Calculated properties

1. zincite (ZnO), (10-10)-oriented surface, 11.2 Å slab: HSE06@PBE ionization potential 7.34 eV; vs experiment: ionisation energy = 7.82 eV ((10-10) face)
2. ordered CrOBr0.5Cl0.5, nanosheet: PBE+U ionization potential 6.40 eV
3. ordered GaSe0.5S0.5, neutral selenium on the gallium site (Se(Ga)) (next to 1 Ga, 1 S and 2 Se) in a sheet, supercell size: 36 atoms: DFT-PBE (remark: doubtful) ionization potential 5.58 eV
4. (11-20)-oriented TlAlSSe surface (R3m), 7.3 Å slab: DFT-PBEsol ionization potential 5.50 eV